BeSi3B21As3 (Cm); r2SCAN+rVV10; volume 10.0 A^3/atom
Ac3Cu4Ge4 (Immm); r2SCAN; volume 21.8 A^3/atom
InGaN2 (Pna21); r2SCAN+rVV10; volume 13.2 A^3/atom
CuMg2N2 (I4/mmm); r2SCAN+rVV10; volume 11.2 A^3/atom
Cd6Zn(SH)S6Cl (Pmn2_1); r2SCAN+rVV10; volume 23.4 A^3/atom
Mg6TiSe8 (Fm-3m); r2SCAN+rVV10; volume 21.2 A^3/atom
PbIn16Se7S16 (P1); HSEsol; volume 30.1 A^3/atom
MoCrAl3Si (P4mm); r2SCAN; volume 14.6 A^3/atom
BiZnHf2Ti3NbO16 (P-1); r2SCAN+rVV10; volume 11.3 A^3/atom
Sn2Se3S (Pmmn); r2SCAN+rVV10; volume 28.4 A^3/atom
Lu5Sc2NbSn16 (P-1); r2SCAN; volume 24.1 A^3/atom
K5AgO2S (P4/mmm); r2SCAN+rVV10; volume 27.0 A^3/atom
Hf14Os20Ga11 (I4/m); r2SCAN; volume 15.9 A^3/atom
NaErSiO4 (Pnma); HSE06; volume 12.9 A^3/atom
MgHfF6 (Fm-3m); r2SCAN; volume 15.7 A^3/atom
ZnSi7AsP (R3m); r2SCAN+rVV10; volume 20.2 A^3/atom
AlSi3C3N (Pmn2_1); r2SCAN; volume 10.4 A^3/atom
HgCd2O3 (R-3m); r2SCAN; volume 15.1 A^3/atom
Bi2In3S7 (Cmc2_1); r2SCAN+rVV10; volume 24.5 A^3/atom
KNdS2 (R-3m); r2SCAN+rVV10; volume 27.4 A^3/atom [experimental value: volume = 27.39 Å³/atom (301 K, diffraction)]
SrZrSiO5 (C2/c), spin-paired calculation; r2SCAN; volume 13.5 A^3/atom
CsBa2ReO6 (P2_1/c); r2SCAN; volume 18.2 A^3/atom
TaRu2Al2 (I4/mmm); r2SCAN; volume 14.5 A^3/atom
FeCoPt2 (P4/mmm); r2SCAN; volume 13.7 A^3/atom
Ca2Sn (P-62m); r2SCAN+rVV10; volume 31.9 A^3/atom
CuGaCl4 (I-4); r2SCAN; volume 25.1 A^3/atom [experimental value: CuGaCl4 (P-42c): volume = 24.90 Å³/atom (288 K, diffraction)]
RbInTe2 (I4/mcm); r2SCAN+rVV10; volume 35.9 A^3/atom
NiIr2Zn2GeSb (P4/nmm); r2SCAN; volume 17.1 A^3/atom
ordered AlAs0.25P0.75 (P3m1); r2SCAN+rVV10; volume 20.9 A^3/atom
Ti4Nb2SnB10S2 (P-6m2); r2SCAN; volume 10.9 A^3/atom
Fe2OsIr (Fm-3m); r2SCAN; volume 13.2 A^3/atom
RbPd2 (Cmcm); r2SCAN; volume 24.1 A^3/atom